| Compound | Space group | Case | Theory | Remark | Result | experimental value |
|---|---|---|---|---|---|---|
| tetragonal Zr2NbSi2 | P4/mbm | - | DFT (r2SCAN) | - | volume 18 Å³/atom | - |
| TaNbCo5Ni | P4/mmm | neutral Ni vacancy, 32-atom cell | r2SCAN+rVV10 | - | density of states within about 0.4 eV of the Fermi energy 0.808 states/eV per atom | - |
| monoclinic InGaTeS | Pm | - | vdW-DF2 | - | volume 33 Å³/atom | - |
| monoclinic GaAlP2 | P2/m | neutral vacant P site (next to 2 Al, 1 Ga and 1 P), 48-atom cell, from the pure elements | hybrid DFT (HSE06) | doubtful: it includes the strain energy of another functional's geometry | ΔEf 3.1 eV | - |
| CdHfF6 | Fm-3m | (001) surface, 4.2 Å film | hybrid DFT (HSE06) | - | electron affinity (EA) 4.3 eV | - |
| Pb2SnS3 | - | film, in (100) orientation,, about 8 Å thick ({110} on the underlying cubic axes) | rVV10 | - | electron affinity (EA) 3.6 eV | - |
| trigonal BaBeAsH | P3m1 | - | DFT (PBEsol) | - | volume 18 Å³/atom | - |
| CaSnO3 | R-3 | - | hybrid DFT (HSE06) | - | calculated largest gap near EF 4.747 eV; calculated ε(lowest unoccupied) − ε(highest occupied) 4.747 eV | band gap 4.4 eV (powder, optical absorption) |
| monoclinic MgSc2CSn | P2/m | Cd substitutional on Mg, 1 in 6 | DFT (r2SCAN) | - | ΔE_sub 1.2 eV | - |
| WPt6Cu | P4/mmm | Ga substituting for Pt (next to 4 Cu and 8 Pt), 1 in 24 | hybrid DFT (HSE06) | - | ΔE_sub -1.4 eV | - |
| trigonal Ba3YHf2O9 | P-3m1 | neutral vacant Ba site (site 2 of 2), 30-atom cell, from the pure elements | DFT (PBEsol) | - | ΔEf 9.1 eV | - |
| Y7LuC3N | R3m | - | DFT (r2SCAN) | - | volume 22 Å³/atom | - |